DFT-PBE gives antifluorite Na2Se [No. 225] a cell volume per atom of 26.6 Å³/atom. When Na2Se (Fm-3m) is measured, the volume is 26.31 Å³/atom (diffraction).
optB88-vdW predicts that SnWTe3Se [No. 12] has a cell volume per atom of 32.7 Å³/atom.
SevenNet-l3i5 (machine-learned potential) predicts that SrBaLiNaH6 [No. 119] has a cell volume per atom of 13.3 Å³/atom.
AM05 gives SnGe5Si10 [No. 1] a cell volume per atom of 22.0 Å³/atom.
DFT-PBEsol predicts that anti-CdCl2-type Cs2O [R-3m] has a cell volume per atom of 33.9 Å³/atom. In experiments on it, the volume is 33.10 Å³/atom (diffraction).
SevenNet-l3i5 (machine-learned potential) predicts that NiPt4W2Si5 [No. 6] has a cell volume per atom of 14.9 Å³/atom.
DFT (LDA) gives SnTiMgO5 [No. 36] a cell volume per atom of 11.9 Å³/atom.
PET-MAD-S 1.6 (machine-learned potential) predicts that Zn4SeTe3 [Cm] has a cell volume per atom of 27.1 Å³/atom.